DFT results

Calculations on CSi$_{9}$ [I$\bar{4}$m2] with GFN1-xTB (tight binding) yield a volume of 19.4 Å³ per atom.
Calculations on RhCoAl$_{2}$ [P4/mmm] with RPBE yield a volume of 12.9 Å³ per atom.
With PET-OMat-S (machine-learned potential), we obtain for HfWCN [P3m1] a volume of 11.3 Å³ per atom.
Calculations on ordered Zn$_{0.5}$Hg$_{0.5}$Se$_{0.5}$Te$_{0.5}$ [R3m] with PET-OMat-S (machine-learned potential) yield a volume of 30.1 Å³ per atom.
With PBE+U, we obtain for Cs$_{6}$Co$_{2}$O$_{5}$ [P4$_{2}$/mnm] a volume of 26.3 Å³ per atom.
With PET-OMat-S (machine-learned potential), we obtain for HgSiN$_{2}$ [I$\bar{4}$2d] (at p = 2.5 GPa) a volume of 12.4 Å³ per atom.
With r2SCAN, we obtain for Ti$_{8}$CN$_{7}$ [Cmmm] (biaxially strained by +2% in the (001) plane) a volume of 9.9 Å³ per atom.
With PBEsol, we obtain for 4H-germanium (biaxially strained by +1.5% in the (10$\bar{1}$0) plane) a volume of 23.5 Å³ per atom. When unstrained Ge (Fd-3m) is measured, the volume is 22.64 Å³/atom (298 K, diffraction).
Calculations on Sr$_{2}$ZnSn$_{3}$O$_{9}$ [P4/mmm] (at p = 4.5 GPa) with PET-OMAD-S (machine-learned potential) yield a volume of 12.8 Å³ per atom.
Calculations on YScGa2N4 [Cm] (at 6 GPa) with PET-OMAD-S (machine-learned potential) yield a volume of 11.0 Å³ per atom.
Calculations on MgB$_{2}$TiO$_{6}$ [R$\bar{3}$] (biaxially strained by +0.8% in the (11$\bar{2}$0) plane) with PBE yield a volume of 9.5 Å³ per atom.
With PBEsol, we obtain for La2AuZn [P4/mmm] a volume of 25.4 Å³ per atom.
Calculations on AgCrTe$_{2}$ [R3m] (biaxially strained by +3% in the (0001) plane) with LDA yield a volume of 25.5 Å³ per atom.
Calculations on Hf2RuVO8 [Cmm2] with MACE-MPA-0 (machine-learned potential) yield a volume of 11.8 Å³ per atom.
With PBE+D3(BJ), we obtain for 1T-hafnium(IV) selenide a volume of 24.2 Å³ per atom.
Calculations on Zr$_{3}$Se$_{2}$S$_{4}$ [P$\bar{1}$] (biaxially strained by +1% in the (001) plane) with PBE+D3(BJ) yield a volume of 23.0 Å³ per atom.